WC gives rhombohedral FeBiO<sub>3</sub> in R3c a total magnetic moment per atom of 0.00 μB per atom. In the lab, FeBiO3 (perovskite) shows a saturation moment per atom of 0.01 μB (in a saturating field, 5 K, weak ferromagnetism of canted antiferromagnet, epitaxial film, SQUID magnetometry).

LAK gives Tl<sub>2</sub>CaSe<sub>2</sub>O<sub>8</sub> in R-3m (remark: doubtful: it includes the strain energy of another functional's geometry) a formation energy per atom of -1.42 eV/atom.

LDA gives NiCoCaGe<sub>2</sub> in I-4m2 (biaxially strained by -1% in the (001) plane) (remark: doubtful) a ΔE vs. the undeformed cell of 1.060 meV atom⁻¹ and an average in-plane stress (tensile positive) of -1.389 GPa.

PBEsol gives BaCF in C2/m a volume per atom of 21.0 Å³/atom.

SCAN+rVV10 predicts that W2Re2S5Te3 in P3m1 (-1% biaxial strain in the (0001) plane) has a volume per atom of 19.6 Å³/atom.

HSE06 predicts that CuPN<sub>2</sub> in I-42d (uniaxial strain ∥ [001]: -2.4%) has a cell length a of 4.526 Å, a lattice parameter c of 7.439 Å, a crystal density of 5.341 g/cc, a mean NN distance of 1.756 Å, a minimum distance from N to its nearest neighbors of 1.633 Å and a largest N–ligand distance in the first coordination shell of 1.633 Å. Experimentally, unstrained CuPN2 (I-42d) has a = 4.503, c = 7.616 Å (powder X-ray diffraction).

HSE06 gives MoNb<sub>10</sub> in C2/m (at a pressure of 8 GPa) a calculated E<sub>g</sub> of 0.00 eV.

r2SCAN+D3(BJ) gives beta-tetrathiafulvalene (C<sub>6</sub>H<sub>4</sub>S<sub>4</sub>) (at a pressure of 4 GPa) a cell length a of 7.197 Å, a unit-cell parameter b of 8.041 Å, a lattice parameter c of 11.97 Å, a crystal density of 2.052 g/cc, a mean NN distance of 1.302 Å and a minimum distance from C to its nearest neighbors of 1.074 Å. Measurements on C6H4S4 (P-1) find a = 8.31, b = 12.78, c = 7.958 Å (100 K, X-ray diffraction, on the paper's own axes).

r2SCAN gives BaCaTaNbO6 in F-43m a D(E) averaged from about 0.2 eV below to about 0.2 eV above E<sub>F</sub> of 0.264 states/eV per atom.

PBEsol gives ZnLiNaS<sub>2</sub> in P3m1 (biaxially strained by +0.75% in the (0001) plane) a volume per atom of 18.1 Å³/atom.

r2SCAN predicts that In4GaAs4P in R3m has a formation energy per atom of -0.36 eV/atom.

r2SCAN+rVV10 gives Al<sub>2</sub>In<sub>4</sub>N<sub>5</sub>Sb in P3m1 a crystal density of 6.035 g/cc, a mean NN distance of 2.084 Å, a cell length a of 3.325 Å, a lattice parameter c of 20.25 Å and an average distance from the Sb site to its first coordination shell of 2.868 Å.

r2SCAN+D3(BJ) gives Sn<sub>2</sub>NbSSe<sub>5</sub> in P3m1 (at a pressure of 6 GPa) a D(E) averaged from about 0.2 eV below to about 0.2 eV above E<sub>F</sub> of 0.239 states/eV per atom.

PET-MAD-S 1.6 (machine-learned potential) predicts that Zn<sub>4</sub>NbTi in F-43m (biaxially strained by -4.5% in the (001) plane, cell otherwise fixed) has a ΔE vs. the undeformed cell of 66.02 meV atom⁻¹ and an average in-plane stress (tensile positive) of -17.91 GPa.

PBEsol gives Ti2CrPt9 in P4/mmm (-1% biaxial strain in the (110) plane) a D(E) averaged from about 0.4 eV below to about 0.4 eV above E<sub>F</sub> of 0.697 states/eV per atom, a spin polarization near E<sub>F</sub> of 44.28 %, a maximum spin magnetic moment on a single atom of 2.992 μ_B, a ΔE vs. the undeformed cell of 4.544 meV atom⁻¹ and an average in-plane stress (tensile positive) of -4.856 GPa.

HSE06 gives CoPdAuAgSn4 in Cm a calculated E<sub>g</sub> of 0.00 eV.

PET-OMAD-S (machine-learned potential) gives Sn<sub>2</sub>Pb<sub>3</sub>S<sub>3</sub>Te<sub>2</sub> in R3m a G<sub>VRH</sub> of 22.70 GPa, an aggregate Young's modulus Y (VRH) of 58.74 GPa, a ν<sub>VRH</sub> of 0.294, a longitudinal wave velocity of the polycrystalline aggregate of 3.276 km s⁻¹, a polycrystalline shear wave velocity of 1.770 km s⁻¹ and a Debye characteristic temperature from elastic data of 194.3 K.

HSE06 gives Ga<sub>3</sub>Pd<sub>4</sub>MgCa<sub>2</sub> in P-4m2 a D(E) averaged from about 0.2 eV below to about 0.2 eV above E<sub>F</sub> of 0.347 states/eV per atom.

r2SCAN predicts that MoTi<sub>4</sub>Si<sub>3</sub> in Cmmm (at a pressure of 6 GPa) has a cell length a of 5.579 Å, a unit-cell parameter b of 11.50 Å, a lattice parameter c of 3.557 Å, a crystal density of 5.410 g/cc, a mean NN distance of 2.640 Å and a minimum distance from Si to its nearest neighbors of 2.621 Å.

HSE06 predicts that ordered NiAl<sub>0.5</sub>In<sub>0.5</sub> in Pmma has a volume per atom of 15.4 Å³/atom.

SevenNet-0 (machine-learned potential) gives HfSn2 in Cmcm a formation energy per atom of -0.21 eV/atom.

MS1 gives CoPt<sub>2</sub>PdGe<sub>2</sub> in P-6m2 a D(E) averaged from about 0.2 eV below to about 0.2 eV above E<sub>F</sub> of 0.527 states/eV per atom.

r2SCAN gives Nb7Co6 in R-3m (+2% uniaxial strain along [1-100]) a volume per atom of 14.2 Å³/atom.

r2SCAN gives ordered Mg<sub>0.5</sub>Zn<sub>0.5</sub>LaIn in C2/m a volume per atom of 27.7 Å³/atom.

r2SCAN predicts that VTi<sub>3</sub>C<sub>4</sub> in Cmmm has a cell length a of 6.065 Å, a unit-cell parameter b of 8.558 Å, a lattice parameter c of 3.028 Å, a crystal density of 5.127 g/cc and a mean NN distance of 2.126 Å.

AM05 gives Ga<sub>2</sub>NiCoZr<sub>8</sub> in P422 (remark: doubtful: it includes the strain energy of another functional's geometry) a formation energy per atom of -0.38 eV/atom.

r2SCAN gives Zn<sub>3</sub>Be<sub>2</sub>Se<sub>5</sub> in R3m a calculated smallest direct gap of 2.500 eV.

PBEsol predicts that Ag<sub>5</sub>V<sub>2</sub> in I4/mmm has a R(589 nm) of 66.20 %, a n at 589 nm of 2.243, an absorption index k at 589 nm of 4.003, a n at 193 nm of 1.024 and an absorption index k at 193 nm of 1.604.

PBEsol predicts that Ti<sub>3</sub>Y<sub>5</sub>N<sub>8</sub> in I4/mmm (58% unlike-species pairs, C2/m ordering) has a polycrystalline shear wave velocity of 4.983 km s⁻¹ and a Debye characteristic temperature from elastic data of 709.3 K.

HSE06+D3 gives C2H6Cl5SeTa in Cmc21 (at 2 GPa) a calculated smallest direct gap of 3.190 eV and a directionally averaged hole effective mass (harmonic mean) of 3.761 m_e.

GLLB-SC gives Pb<sub>4</sub>GeS<sub>5</sub> in I4 a directionally averaged hole effective mass (harmonic mean) of 0.249 m_e.

HSE06 gives rocksalt HgO (at a pressure of 12 GPa) a D(E) averaged from about 0.2 eV below to about 0.2 eV above E<sub>F</sub> of 0.238 states/eV per atom and an avg. Fermi velocity v<sub>F</sub> of 3.481 10⁵ m/s.